With r2SCAN, we obtain for Ti₄Co₇Ge₃Si₃ (R3m, rhombohedral) (-3% biaxial strain parallel to (0001)) (remark: doubtful: the average over energy may be far from the value at the Fermi level itself, and can even change the other way) an average DOS within approximately ±0.4 eV of the Fermi level of 0.694 states/eV per atom.
With PET-OMat-S (machine-learned potential), we obtain for TaRuN₂ (P6̄m2, hexagonal) a mean atomic volume of 11 A^3/atom.
With PBEsol, we obtain for Ba₃PbTi₂O₉ (P4mm, tetragonal) (at 15 GPa) a mean atomic volume of 13 A^3/atom.
With PBE, we obtain for LiRh₃ (Imm2, orthorhombic) (-0.8% biaxial strain parallel to (100)) a largest Rh–ligand distance in the first coordination shell of 2.720 Å and a lattice strain perpendicular to the (100) planes of 0.502 %.
With PET-OMat-S (machine-learned potential), we obtain for NbWCN (Pmm2, orthorhombic) (-4.5% biaxial strain parallel to (010)) a mean atomic volume of 10 A^3/atom.
Calculations on MgB2ZrO6 (R-3) with PBE yield a harmonic mean of the directional hole effective masses of 2.109 m0.
Calculations on In₂Ga₃AlSb₆ (Cm, monoclinic) with PBE yield a ΔEf of -0.1 eV per atom.
With r2SCAN, we obtain for a nanosheet of H₂ZnO₂ (both in-plane lattice constants changed by +0.5%) an ionization energy of 4.1 eV.
Calculations on Y₂In₃N₅ (R3̄m, rhombohedral) with MACE-MPA-0 (machine-learned potential) yield a B0 of 141 GPa.
With CHGNet 0.3.0 (machine-learned potential), we obtain for HfTiCSi (R3m, rhombohedral) (+4.5% biaxial strain parallel to (0001)) an E(ε) − E(0) of 30.70 meV/atom and a mean in-plane stress σ∥ (positive = tensile) of 7.529 GPa.
With r2SCAN, we obtain for Sc₂RuFeO₆ (C2/m, monoclinic) a volumetric mass density of 4.773 g cm⁻³, an average distance from each atom to its closest neighbor of 1.956 Å, a lattice parameter a of 6.064 Å, a b lattice parameter of 5.107 Å, a unit-cell parameter c of 7.705 Å and a β (conventional cell) of 91.50 deg.
Calculations on ordered Ta₀.₅Nb₀.₅C (P6̄m2, hexagonal) (P6̄m2 ordered phase, 62% dissimilar pairs) with rev-vdW-DF2 yield a calculated bandgap of 0.0 eV.
Calculations on beta-NaFeO2-type ZnGeN₂ (-3% biaxial strain parallel to (001)) with PBEsol yield a largest Zn–ligand distance in the first coordination shell of 2.007 Å and a lattice strain perpendicular to the (001) planes of 1.599 %.
With PBE, we obtain for KAgSiF₆ (F4̄3m, cubic) a CBM effective mass of 0.61 m0.
With rigid-ion Morse (force field), we obtain for ordered Sn₀.₂₅Si₀.₇₅O₂ (Cmmm, orthorhombic) (uniaxial [001] strain of -0.8%) a mean atomic volume of 9 A^3/atom.
Calculations on Ti₂MoVSi₄ (Pmm2, orthorhombic) (under biaxial strain of +3% in the (010) plane, other dimensions fixed) with PBE yield an average DOS within approximately ±0.2 eV of the Fermi level of 0.693 states/eV per atom, an E(ε) − E(0) of 23.26 meV/atom and a mean in-plane stress σ∥ (positive = tensile) of 7.960 GPa.
Calculations on ordered GaSb₀.₂₅As₀.₇₅ (P4̄3m, cubic) with PBEsol (remark: doubtful) yield a volumetric mass density of 5.380 g cm⁻³.
Calculations on moissanite-6H (SiC) (initial structure: P63mc, variant 1) with MEAM (force field) yield a mean atomic volume of 10 A^3/atom. Measurements on SiC (P63mc) find a volume of 10.36 Å³/atom (6-layer polytype, diffraction).
With PBE+D3(BJ), we obtain for bismoclite (BiOCl) a lowest q = 0 optical phonon frequency ν_opt (minus sign if imaginary) of 69.65 cm-1 and an average high-frequency dielectric constant of 6.152.
Calculations on TeSe₂ (P4₃2₁2, tetragonal) with PET-MAD-S 1.6 (machine-learned potential) yield a lowest q = 0 optical phonon frequency ν_opt (minus sign if imaginary) of 23.50 cm-1.
Calculations on Ti₃Ru₅ (Im3̄m, cubic) with PBEsol yield a net magnetization of 0.2 μB/atom.
Calculations on Gd₂NCl₃ (Pbcn, orthorhombic) with PBE+U yield a lattice parameter a of 13.18 Å, a b lattice parameter of 6.787 Å and a unit-cell parameter c of 6.195 Å. In experiments on Gd2NCl3 (Pbcn), a = 13.017 Å (Guinier X-ray powder diffraction, on the paper's own axes).
With TPSS, we obtain for ScLuTi2O6 (P-3m1) (at 5 GPa) an average DOS within approximately ±0.2 eV of the Fermi level of 0.412 states/eV per atom, a spin polarisation near the Fermi level of 52.49 % and a maximum local spin moment of 0.401 μB.
Calculations on MgBrI (P3m1) (+0.8% uniaxial strain along [11-20]) with PET-MAD-S 1.6+D3(BJ) (machine-learned potential) (remark: without LO-TO splitting) yield a highest optical phonon frequency at Γ of 278 cm-1.
With LDA, we obtain for IrCu₂Al₃ (Cmmm, orthorhombic) (+2.4% biaxial strain parallel to (001)) a mean atomic volume of 13 A^3/atom.
Calculations on Bi₂CuO₄ (I4/mmm, tetragonal) with PBE (remark: doubtful) yield an average DOS within approximately ±0.2 eV of the Fermi level of 0.197 states/eV per atom.
Calculations on MnFe₂Ni (P4/mmm, tetragonal) (uniaxial [001] strain of +2%) with revPBE (remark: doubtful) yield a net magnetization of 0.7 μB/atom.
Calculations on ordered BaZr₀.₅Ti₀.₅O₃ (Fm3̄m, cubic) with PET-MAD-S 1.6 (machine-learned potential) yield a mean atomic volume of 14 A^3/atom.
Calculations on Fe₂Co₄PbSi (R3̄m, rhombohedral) with MACE-MPA-0 (machine-learned potential) yield a second-order elastic constant C44 of 58.63 GPa, a Poisson's ratio (Hill) of 0.334, an aggregate compressional wave velocity VP of 5.215 km s⁻¹, a transverse acoustic velocity vT in polycrystalline form of 2.601 km s⁻¹ and a θD^el of 372.3 K.
Calculations on ordered Cd₀.₇₅Zn₀.₂₅Se₀.₂₅Te₀.₇₅ (R3m, rhombohedral) (at 1 GPa) with r2SCAN yield a dilatation ΔV/V of -2.087 %.
Calculations on ordered Rb₀.₅Li₀.₅BiO₃ (R3, rhombohedral) with MACE-MPA-0 (machine-learned potential) yield a second-order elastic constant C44 of 39.07 GPa, a Poisson's ratio (Hill) of 0.228, an aggregate compressional wave velocity VP of 4.036 km s⁻¹, a transverse acoustic velocity vT in polycrystalline form of 2.395 km s⁻¹ and a θD^el of 320.6 K.
Calculations on SbB7N8 (P-6m2) with PBE+D3(BJ) yield a mean atomic volume of 11 A^3/atom.